DFT results

compound; space group; theory; binding energy of the lowest direct exciton [eV]; energy of the lowest bright exciton [eV]; refractive index at 589 nm with excitons; experimental value
Na2WO4; I-42m; HSE06+BSE; 3.194; 3.709; 1.635; Na2WO4 (Fd-3m): refractive index = 1.679 (powder, at 589 nm, grain immersion)